First-principles data

crystal  symmetry  case  expt.  method  remark  result
π-Al$_9$FeMg$_3$Si$_5$  -  Cu atom occupying an Al lattice site (3-fold site), 1/18 substitution  -  DFT-HSE06  -  density of states within about 0.4 eV of the Fermi level 0.173 states/eV per atom
MnLi$_3$O$_4$  No. 31  F atom occupying an O lattice site (site 1 of 3), 6.25% F doping  -  RS-DDH  -  computed widest gap near the Fermi level 4.550 eV; computed gap between filled and empty levels 4.550 eV; net spin moment of the cell 9 μB; largest spin moment on one atom 2.499 μB
Sb$_6$STe$_8$  -  neutral vacancy on the Te sublattice (site 2 of 3) in a sheet, 30-atom host supercell  -  DFT-r2SCAN  doubtful  electron affinity 4.35 eV
MoWNb  No. 107  (110) slab, 11.2 Å thick  -  r2SCAN+SOC  -  surface energy 2.99 J/m2
Rb6Ag3Cr3SeCl17  P1  -  -  DFT-r2SCAN  doubtful  lattice constant a 7.096 Å; lattice constant b 7.161 Å; lattice constant c 17.59 Å
TiSn$_2$O$_4$  No. 135  Ga atom occupying a Sn lattice site, 1/8 substitution  undoped TiSn2O4 (P42/mbc): band gap 1.5 eV (powder, surface photovoltage spectroscopy)  DD-r2SCANH  -  computed widest gap near the Fermi level 1.671 eV; computed gap between filled and empty levels 1.671 eV; net spin moment of the cell 1 μB; largest spin moment on one atom 0.155 μB
ZnKSb  No. 187  -  ZnKSb (P63/mmc): volume 31.24 Å³/atom (diffraction)  DFT-r2SCAN  -  volume 31.5 Å³/atom
CrFrSe$_2$  No. 166  (11$\bar{2}$0) slab, 3.9 Å thick  -  DFT-PBEsol  -  computed band gap 0.00 eV
Al$_7$InN$_8$  No. 6  neutral vacancy on the N sublattice (site 3 of 8), 32-atom host supercell  -  r2SCAN+D3(BJ)  doubtful: the moment doesn't fit the electron count, so bands are partly filled on this k-mesh  net spin moment of the cell 0.750 μB; largest spin moment on one atom 0.032 μB
Sc$_5$PS$_4$  No. 71  neutral S self-interstitial, 30-atom host supercell  -  MS1  -  density of states within about 0.4 eV of the Fermi level 0.412 states/eV per atom
Ga6PAs5  C2  (100) surface, 11.9 Å film  -  PET-OMat-S (machine-learned potential)  -  surface energy 0.55 J/m2
Pb2CdSeTe2  P3m1  P substituting for Te (next to 6 Pb), 1 in 8  -  DFT-r2SCAN  -  lattice constant a 4.390 Å; lattice constant c 10.71 Å; mean distance from the doped site to its 6 nearest neighbours 2.963 Å; change in volume per atom -2.731 %
InCu$_2$Se$_2$S  No. 9  -  -  HSE12  -  density of states within about 0.4 eV of the Fermi level 0.361 states/eV per atom
LaSrO  No. 2  -  -  DFT-r2SCAN  -  density of states within about 0.4 eV of the Fermi level 0.860 states/eV per atom
VBaAsO$_6$  No. 149  -  -  DFT-HSE06  -  lattice constant a 4.964 Å; lattice constant c 5.744 Å; density 4.865 g/cm³; mean distance to the nearest neighbour 1.927 Å; shortest distance between two atoms 1.827 Å
Zn$_4$Cu$_3$Pt  No. 51  Ga atom occupying a Zn lattice site (site 2 of 2), 1/16 substitution  -  DFT-PBEsol  -  substitution energy -0.09 eV
IrFeRuSi  No. 216  (110) slab, 4.2 Å thick  -  DFT-r2SCAN  -  mean distance to the nearest neighbour 2.481 Å; distance between the film's outermost nuclei 2.356 Å; shortest distance between two atoms 2.455 Å
CaSr$_3$S$_4$  No. 123  (110) slab, 5.9 Å thick  -  DFT-r2SCAN  -  electron affinity 1.60 eV
InTiHf$_2$C  No. 10  Sc atom occupying a Hf lattice site, 1/12 substitution  -  mBEEF  doubtful: it includes the strain energy of another functional's geometry  substitution energy -0.40 eV
GaAuMg$_2$Sr  No. 107  (100) slab, 8.9 Å thick  -  DFT-HSE06  -  computed band gap 0.00 eV
Pt$_4$Zr$_4$SiGe$_3$  No. 6  -  -  DFT-PBEsol  doubtful: the average over energy may be far from the value at the Fermi level itself, and can even change the other way  density of states within about 0.4 eV of the Fermi level 0.283 states/eV per atom
CrCaP$_2$O$_7$  No. 2  neutral vacancy on the O sublattice (site 2 of 7), 44-atom host supercell  -  DFT-HSE06  not the ground state  computed widest gap near the Fermi level 4.077 eV; computed gap between filled and empty levels 4.077 eV; net spin moment of the cell 16 μB; largest spin moment on one atom 3.337 μB
GaMn$_4$Ta  No. 216  neutral Ga-on-Mn antisite defect, 24-atom host supercell  -  DFT (LDA)  -  density of states within about 0.4 eV of the Fermi level 1.222 states/eV per atom; spin polarisation near the Fermi level 13.88 %; net spin moment of the cell 5.735 μB; largest spin moment on one atom 0.551 μB
Al$_{10}$Co$_2$NiTi  No. 139  -  -  DFT-HSE06  -  density of states within about 0.4 eV of the Fermi level 0.254 states/eV per atom
ZrCrGe  P-62m  -  -  DFT-r2SCAN  -  density of states within about 0.2 eV of the Fermi level 0.428 states/eV per atom; spin polarisation near the Fermi level -17.93 %; largest spin moment on one atom 2.462 μB
MoAgCuTe$_4$  No. 16  -  -  rev-vdW-DF2  -  volume 29.9 Å³/atom
Sn2As2Se5  P-3m1  Bi substituting for Se (next to 3 As), 1 in 20  -  r2SCAN+rVV10  -  lattice constant a 3.980 Å; mean distance from the doped site to its 3 nearest neighbours 2.874 Å
Zn$_4$SSe$_3$  No. 8  (010) slab, 3.9 Å thick  -  BEEF-vdW  -  electron affinity 3.67 eV
NiPt$_4$Fe$_4$  No. 139  -  -  DFT-HSE06  doubtful: it includes the strain energy of another functional's geometry  formation energy -0.36 eV/atom
Ba2Pt6GaGe  R-3m  neutral Pt interstitial, 30-atom cell, from the pure elements  -  DFT-PBEsol  -  formation energy 1.00 eV
Cu$_6$La$_2$P$_3$  No. 189  (10$\bar{1}$0) slab, 18.5 Å thick  -  DFT-HSE06  -  density of states within about 0.2 eV of the Fermi level 0.319 states/eV per atom
IrIn3  Pnma  (110) surface, 13.9 Å film  -  DFT-PBEsol  -  density of states within about 0.2 eV of the Fermi level 0.400 states/eV per atom